DFT results

tetragonal Zr2Si [I4/mcm, tetragonal] was studied in rev-vdW-DF2, where its atomic volume equals 19.2 Å3/atom. As measured, it has a volume of 19.39 Å³/atom (diffraction).

Within rev-vdW-DF2, BiI3-type VBr3 (remark: open d shells are described poorly without a U) is found to have an atomic volume of 26.8 Å3/atom.